Computed values

Within r²SCAN+rVV10, RbLaCd3Se5 (P3m1) is found to have a ΔEf of -1.25 eV per atom.

hexagonal InGaO3 (P63/mmc) was studied in r2SCAN, where its magnetization M equals 0.00 μB per atom.

Within HSE06, Mg4As2Se (R-3m) is found to have a theoretical minimum direct energy gap of 2.05 eV.

Li2BC (R3m) (wavelength: 633, thickness: 10) was studied in PBE, for the best-conducting or the mean polarisation, where its lowest plasmon energy for the most conductive or the average polarisation equals 2.42 eV and its interband onset energy (interband ε₂ = 1, best-conducting or average polarisation) equals 2.76 eV.

Within r²SCAN+rVV10, strontium perchlorate (Sr(ClO4)2) (P4/nnc) is found to have a mean atomic volume of 16.2 Å^3/atom. Experimentally, Sr(ClO4)2 (Pbca) has a volume of 14.79 Å³/atom (298 K, diffraction).

Ba3AsN (P6_3/m) was studied in PBEsol, harmonic, where its PBEsol frequency of the lowest zone-center optical mode (imaginary given as negative) equals 34 cm⁻¹, its ω_max(Γ) (PBEsol, no NAC) equals 457 cm⁻¹, its PBEsol-calculated frequency of the lowest-lying cell-doubling phonon (negative for an unstable mode) equals -15 cm⁻¹, its most negative phonon frequency (PBEsol, 0 if no imaginary modes) equals -15 cm⁻¹ and its maximum phonon frequency (PBEsol) equals 457 cm⁻¹.

Within r2SCAN, KAlTe2 (I4/mcm) is found to have a ΔEf of -0.96 eV per atom.

RuPS (P2_1/c) was studied in r2SCAN, where its relative coherence contribution to the lattice thermal conductivity at 300 K (BTE, r2SCAN) equals 0.0 %, its lattice thermal conductivity anisotropy κ_max/κ_min at 300 K (r2SCAN) equals 1.2, its smallest principal value of the lattice thermal conductivity tensor at 300 K calculated with the r²SCAN functional equals 36.03 W/(m K), its mean phonon Γ/ω (r2SCAN, 300 K) equals 0.2 %, its r2SCAN Boltzmann-transport lattice thermal conductivity κl along the best-conducting direction at 300 K equals 42.79 W/(m K) and its phonon MFP at 50% of cumulative κL at 300 K from the Boltzmann transport equation with r2SCAN equals 109.1 nm.

RbCu2I3 (Cmcm) was studied in r²SCAN, of the electrons alone, at long wavelengths, where its birefringence Δn equals 0.023 and its n equals 2.032.

AcPdGe2Si (I4mm) was studied in r2SCAN, where its electrical resistivity of a square nanowire 8 nm wide at 300 K (r2SCAN) equals 25.6 micro-ohm cm.

TlAgCdSe2 (P2/m) was studied in HSE06, where its theoretical minimum direct energy gap equals 0.94 eV.

CaCdGe2N4 (I-4) was studied in HSE06, where its theoretical E_gap equals 2.71 eV.

Ti3Nb2Si3C (P6_3/mcm) was studied in PBEsol, quasi-harmonic to first order, where its PBEsol coefficient of linear thermal expansion (CLTE) at 300 K, averaged over the three axes equals 6.9 ppm/K, its mean linear CTE (300–1000 K, PBEsol) equals 7.9 ppm/K, its average Grüneisen parameter at 300 K (PBEsol) equals 1.50 and its PBEsol temperature derivative of pressure at constant volume at 300 K equals 3.74 MPa/K.

lithium sulfide (Li2S) (P4_2/mnm) was studied in r²SCAN+rVV10, where its mean atomic volume equals 17.9 Å^3/atom. Experiment gives Li2S (Fm-3m) a volume of 15.62 Å³/atom (diffraction).

GaSiS (R-3m) was studied in r²SCAN+D4, averaged at 300 K, where its mean hole effective mass mh* equals 0.47 m_0.

HgInAlTe4 (I-4) was studied in the Wannier-Mott model (on r²SCAN's masses and permittivity), where its Wannier-Mott exciton radius equals 48.1 Å and its Wannier-Mott exciton binding energy equals 0.017 eV.

CaAcTl2 (Fm-3m) was studied in PBEsol, where its intrinsic coherence length ξ0 equals 221 nm, its λ⟨ω²⟩ equals 49 meV², its spread of SC gap Δ(k) over the FS equals 10 %, its London penetration depth λL in the clean limit equals 49 nm and its Allen–Dynes logarithmic average frequency equals 6.2 meV.

LaSn (Cmcm) was studied in r2SCAN, where its electrical resistivity of a square nanowire 8 nm wide at 300 K (r2SCAN) equals 41.9 micro-ohm cm.

Within PBEsol, Li6Zr2Pt4Cd3 (I4/mmm) is found to have a mean atomic volume of 16.4 Å^3/atom.

Within r2SCAN, CsHgSb (P63/mmc) is found to have a volumetric mass density of 6.19 g/cm³, a decomposition energy (negative if stable) of -65 meV/atom, an atomisation energy per atom of 1.72 eV per atom and a DOS at EF of 0.03 per eV per atom.

Within r²SCAN with spin-orbit coupling, Pb2InS2I (R3m) is found to have a single-axis share of the spin texture at the conduction band minimum in r²SCAN of 100 % and a valence-band-edge valley splitting calculated with r²SCAN of 0.000 meV.

Within r²SCAN+rVV10, SrFe2P2 (I4/mmm) is found to have a volumetric mass density of 4.98 g/cm³, a decomposition energy (negative if stable) of -83 meV/atom, an atomisation energy per atom of 4.57 eV per atom and a DOS at EF of 0.14 per eV per atom.

Within HSE06, Cs2MnTe2 (Ibam) is found to have a theoretical minimum direct energy gap of 3.35 eV.

Within r²SCAN+rVV10, Pb2SnBr6 (I4/mmm) (remark: without LO-TO splitting) is found to have a highest-frequency Γ mode without LO–TO splitting of 140 cm⁻¹.

Within r²SCAN+rVV10, from the Fermi surface, Ca5Pt3Au2As5 (P-6m2) is found to have a mean plasma energy ħω_p of 4.14 eV.

K3BaHTe2 (I4mm) (element: Ba) was studied in r²SCAN, harmonic, where its r2SCAN frequency of the lowest optical mode at Γ (imaginary modes shown as negative) equals 44 cm⁻¹, its r2SCAN frequency of the highest-lying Γ phonon before the LO-TO correction equals 739 cm⁻¹, its r2SCAN minimum phonon frequency ω_min over cell-doubling modes (< 0 if imaginary) equals 26 cm⁻¹, its largest-magnitude imaginary frequency in the r2SCAN phonon spectrum (shown as negative, 0 if none) equals 0 cm⁻¹, its maximum phonon energy ħω_max (r²SCAN) equals 803 cm⁻¹ and its ⟨ωph⟩ (r2SCAN) equals 180 cm⁻¹.

Within r²SCAN+rVV10, HgVO3 (P-1) is found to have an electron band mass of 1.92 m_0.

Within r2SCAN, Nb4FeSi (P4/mcc) (wavelength: 633, thickness: 200) is found to have a CIE b* of 2, a C* (CIE L*C*h) of 2, a solar absorptance of a flat surface of 39 %, a daylight transmittance at a film thickness of 200 nm of 0.0 %, a width of the photon-energy range with indefinite permittivity of 0.00 eV and a reflectance difference between polarizations at 633 nm of 3 points.

Within HSE06, bismuth triborate (BiB3O6) (R3) (remark: without LO-TO splitting) is found to have a highest-frequency Γ mode without LO–TO splitting of 1485 cm⁻¹. Experiment gives BiB3O6 (C2) a highest zone-centre phonon of 1484 cm⁻¹ (single crystal, 300 K, polarized infrared reflectivity).

Within LDA, NbPtSn (P6_3/mmc) is found to have a magnetization M of 0.00 μB per atom.

barium disilicate (BaSi2O5) (Pmn2_1) (nonmagnetic calculation) was studied in r2SCAN, where its mean atomic volume equals 15.2 Å^3/atom. As measured, BaSi2O5 (Pnma) has a volume of 15.05 Å³/atom (diffraction).

Ca3(BO3)2 (R-3c) was studied in r²SCAN+rVV10, where its mean atomic volume equals 11.3 Å^3/atom. In the lab, it shows a volume of 11.59 Å³/atom (diffraction).